Computed values

formula & symmetry & system & functional & remark & result & lab value \\
\hline
Mo-Ru compound MoRu & P-6m2, #187 & point defect W_Mo, substitution level 1/18 & DFT-PBEsol & - & density of states within about 0.4 eV of the Fermi level 0.935 states/eV per atom & - \\
palladium platinum germanide PdPtGe2 & Pmn2_1, #31 & - & DFT-PBE & doubtful: it includes the strain energy of another functional's geometry & energy of mixing from PtGe and PdGe in the Pnma structure -11.32 meV/atom & - \\
BC7Cs & Amm2, #38 & neutral point defect O_i, 36 atoms per supercell & DFT-PBEsol & - & largest shift of a host atom 0.231 Å & - \\
theta-aluminum(III) oxide (001) & - & 22.0 Å thick film & PBEsol+D3 & - & electron affinity 3.95 eV & Al2O3 (amorphous): electron affinity = 3 eV \\
FeCoNi & I4mm & (100) surface, 4.9 Å film & DFT-PBEsol & - & density of states within about 0.2 eV of the Fermi level 1.228 states/eV per atom; spin polarisation near the Fermi level -70.09 %; largest spin moment on one atom 2.809 μB & - \\
ordered Sr0.25Ca0.75O (11-20) & R-3m, #166 & 6.9 Å thick film & DFT-PBEsol & - & ionization potential 3.60 eV & - \\
periclase (magnesium monoxide) & - & (110) surface plane, 9.0 Å thick film & DFT-PBE & - & ionization potential 4.67 eV & MgO (Fm-3m): ionisation energy = 6.7 eV (MIES) \\
C54 titanium digermanide (001) & - & 13.2 Å thick film & DFT-r2SCAN & - & computed band gap 0.00 eV & bulk TiGe2 (Fddd): band gap = 0 eV (metallic, no gap) \\
hcp Hf & P63/mmc & (11-20) surface, 9.6 Å film & optB88-vdW & doubtful: it includes the strain energy of another functional's geometry & surface energy 2.09 J/m² & - \\
YB6 & Pm-3m & neutral B interstitial, 28-atom cell, Y-rich & DFT (LDA) & doubtful & defect formation energy 3.99 eV & - \\
ordered Cd0.2Zn0.8Se & I-4m2, #119 & - & DFT-PBEsol & - & volume 23.5 Å³ per atom & - \\
rhodium nickel arsenide RhNiAs & P4/nmm, #129 & (100) surface plane, 7.1 Å thick film & DFT (LDA) & doubtful: it includes the strain energy of another functional's geometry & surface energy 2.09 J/m² & - \\
tantalum molybdenum sulfide TaMo3S8 & P-6m2, #187 & neutral point defect Va_Mo (site 1 of 2), 36 atoms per supercell & PBE+D3(BJ) & - & density of states within about 0.4 eV of the Fermi level 0.400 states/eV per atom & - \\
Al4GeO8 (001) & C2/m, #12 & 15.1 Å thick film & DFT-PBEsol & - & electron affinity 4.60 eV & - \\
Ge3Si2Sn (010) & Imm2, #44 & film thickness: 12.0 Å, termination: H & DFT (LDA) & - & surface energy relative to the bulk and H2 molecules 0.201 J/m² & - \\
C6MoSi2Ti3 & C2, #5 & - & r2SCAN+SOC & doubtful: the average over energy may be far from the value at the Fermi level itself, and can even change the other way & density of states within about 0.4 eV of the Fermi level 0.433 states/eV per atom & - \\
sodium bismuth oxide Na3BiO4 & I-42m, #121 & - & MACE-MPA-0 (machine-learned potential) & - & volume 17.8 Å³ per atom & Na3BiO4 (P2/c): volume = 13.08 Å³/atom (diffraction) \\
aluminum gallium niobium nitride Al2GaNb3N8 & Pm, #6 & - & DFT (LDA) & - & mean electron mass 0.91 electron masses & - \\
titanium platinum silicide TiPtSi2 & Pmn2_1, #31 & (100) surface plane, 3.6 Å thick film & DFT-PBE & - & mean distance to the nearest neighbour 2.404 Å; distance between the film's outermost nuclei 1.898 Å; shortest distance between two atoms 2.363 Å & - \\
ordered Al0.25In0.75N & P-43m, #215 & neutral point defect O_i, 32-atom supercell, referenced to the pure elements & SevenNet-0+D3(BJ) (machine-learned potential) & - & defect formation energy 0.39 eV & - \\
CSiW2 (11-20) & P-6m2, #187 & 8.9 Å thick film & DFT-PBE & - & density of states within about 0.2 eV of the Fermi level 0.411 states/eV per atom & - \\
BaSrCa2Nb4O12 & I4mm & - & DFT-r2SCAN & doubtful: it includes the strain energy of another functional's geometry & energy of formation -3.08 eV per atom & - \\
barium metatitanate (BaTiO3) & Pmm2, #25 & (100) biaxial strain, ε∥ = +0.8% & DFT-HSE06 & - & computed widest gap near the Fermi level 3.329 eV; computed gap between filled and empty levels 3.329 eV & BaTiO3 (P4mm): band gap = 3.2 eV (undoped) \\
Au-Cu-Sn compound AuCuSn2 & Imm2, #44 & - & MACE-MPA-0 (machine-learned potential) & - & shear modulus (Hill average) 18.80 GPa; Young's modulus (Hill average) 51.85 GPa & - \\
Cu2SnS3 & Cc & (010) surface, 5.7 Å film & DFT-PBE & doubtful: it includes the strain energy of another functional's geometry & surface energy 0.39 J/m² & - \\
Y3Ag2 & - & (100) film, about 8 Å thick & DFT-PBE & - & work function 3.39 eV & - \\
wurtzite ZnTe & P63mc & (11-20) surface, 12.8 Å film & DFT-PBE & - & electron affinity 3.30 eV & ZnTe (F-43m): electron affinity = 3.5 eV (300 K) \\
sodium barium tin oxide Na2BaSnO4 & P-1, #2 & - & MACE-MPA-0 (machine-learned potential) & - & volume 16.1 Å³ per atom & - \\
magnesium gallium aluminum oxide MgGaAlO4 & Imma, #74 & neutral point defect Va_O (next to 2 Al, 1 Ga and 1 Mg), 28-atom supercell, referenced to the pure elements & PBE+D3(BJ) & doubtful: it includes the strain energy of another functional's geometry & defect formation energy 6.11 eV & - \\
ordered Cd0.5Zn0.5O (11-20) & R3m, #160 & 6.9 Å thick film & DFT-r2SCAN & - & ionization potential 5.81 eV & - \\
Ti-Mo-Re compound TiMoRe2 & Fm-3m, #225 & (110) surface plane, 6.6 Å thick film & r2SCAN+SOC & doubtful: it includes the strain energy of another functional's geometry & surface energy 3.31 J/m² & - \\
Co-Ag-Cu compound Co2AgCu & P4mm, #99 & (110) surface plane, 7.6 Å thick film & DFT-PBE & - & work function 4.48 eV & - \\